First-principles data

Calculations on a 2D sheet of rhombohedral zinc indium sulfide [R3m] (1 ML) with MACE-MPA-0+D3(BJ) (machine-learned potential) yield a ΔEf of -0.61 eV per atom.

Calculations on antimony at the tin position in SnSi5C6 [Cm] (on 1 of 4 sublattice sites) with PBEsol yield a substitutional energy of 1.04 eV.

Calculations on cubic calcium titanate with PBE yield a bulk modulus B0 of 175 GPa. As measured, CaTiO3 (Pnma) has a bulk modulus of 171 GPa (high-pressure diffraction).

With MS2, we obtain for ordered TiSi0.75Ge0.25 [Cmmm] (remark: doubtful: it includes the strain energy of another functional's geometry) a ΔEf of -0.45 eV per atom.

Calculations on a (110)-oriented film of lithium aluminide (thickness ≈ 11 Å) with r2SCAN yield a density of electronic states g(E) within roughly 0.2 eV on either side of the Fermi level of 0.228 states/eV per atom.

Calculations on the (11-20) face of delafossite silver indium oxide (4.9 Å slab) with vdW-DF-cx yield an electron affinity χ of 4.42 eV.

With r2SCAN, we obtain for aluminum at the hafnium position in hafnium disulfide [I-42d] (with 25% aluminum) a c lattice constant of 10.67 Å, an avg. dopant–NN distance (4 neighbors) of 2.246 Å and an atomic volume change ΔΩ/Ω0 of -6.939 %.

With PBE0@PBE, we obtain for a neutral germanium antisite on the silicon site (site 1 of 2) in ordered Ge0.25Si0.75O2 [C2] (periodic cell with 24 atoms) a computed widest gap in the density of states around EF of 7.353 eV and a computed HOMO-LUMO gap of 7.353 eV.

Calculations on a sheet of Zn2NCl [P3m1] (4 layers) with LDA (remark: doubtful) yield a work function φ of 3.53 eV.

With EAM (force field), we obtain for the (0001) face of Fe3Co2 [R-3m] (12.3 Å slab) a surface formation energy of 2.17 J/m2.

With PBEsol, we obtain for the (0 0 1) face of cobalt aluminide [C2/m] (3.9 Å slab) (remark: doubtful) a maximum spin magnetic moment on a single atom of 0.468 Bohr magnetons.

Calculations on Br substituting for Te in Mg2TeSe [P-4m2] (1 in 8) with PBE (remark: doubtful) yield a total magnetic moment per cell of 0.500 Bohr magnetons and a maximum spin magnetic moment on a single atom of 0.014 Bohr magnetons.

With rev-vdW-DF2, we obtain for a 2D sheet of VCrO2Cl2 [Pmm2] (1 ML) a maximum spin magnetic moment on a single atom of 2.880 Bohr magnetons.

With PBEsol, we obtain for bismuth at the selenium position (next to 1 Sn and 2 Ti) in a sheet of TiSnSe4 (with 4.17% bismuth) (remark: doubtful) a work function φ of 5.33 eV.

With r2SCAN+rVV10, we obtain for a sheet of Sb2Te3 [R-3m] (2 layers) an electron affinity χ of 4.21 eV.

With optB86b-vdW, we obtain for the (110) surface of Hf [Fm-3m] (18.7 Å film) (remark: doubtful: it includes the strain energy of another functional's geometry) a surface formation energy of 2.00 J/m2.

With r2SCAN, we obtain for the (11-20) face of MgZn3S2Se2 [P3m1] (6.0 Å slab) (remark: doubtful: it includes the strain energy of another functional's geometry) a surface formation energy of 0.46 J/m2.

Calculations on the (1 0 0) face of In3NAs2 [Imm2] (6.0 Å slab) with PBE (remark: doubtful: it includes the strain energy of another functional's geometry) yield a surface formation energy of 0.52 J/m2.

Calculations on a neutral interstitial lithium atom in rock salt calcium selenide [Fm-3m] (periodic cell with 32 atoms) with PBEsol+D3(BJ) yield a computed widest gap in the density of states around EF of 1.909 eV and a computed HOMO-LUMO gap of 0.000 eV. In experiments on undoped CaSe (NaCl type, Fm-3m), the band gap is 3.85 eV (single crystal, 2 K, indirect, X conduction band to Gamma valence band).

Calculations on a 2D sheet of TiSSe [R3m] (2-layer-thick film) with r2SCAN (remark: doubtful: the smearing may have much effect on the result) yield a computed lowest direct band-gap energy E_dir of 0.977 eV.

With PW91, we obtain for the (1 1 1) face of L12 ZrIr3 [Pm-3m] (11.5 Å slab) a computed bandgap of 0.00 eV.

With PBE+D3(BJ), we obtain for a neutral sulfur antisite on the tungsten site (next to 6 S) in ordered WS1.5Se0.5 [P3m1] (periodic cell with 24 atoms) (remark: doubtful: the moment doesn't fit the electron count, so bands are partly filled on this k-mesh) a total magnetic moment per cell of 0.823 Bohr magnetons and a maximum spin magnetic moment on a single atom of 0.114 Bohr magnetons.

With PBEsol, we obtain for the (11-20) face of Ga3AlP2As2 [R3m] (3.9 Å slab) an electron affinity χ of 3.81 eV.

With LDA, we obtain for the (100) surface of C54 TiGe2 [Fddd] (4.9 Å film) a computed bandgap of 0.00 eV. Experiment gives bulk TiGe2 (Fddd) a band gap of 0 eV (metallic, no gap).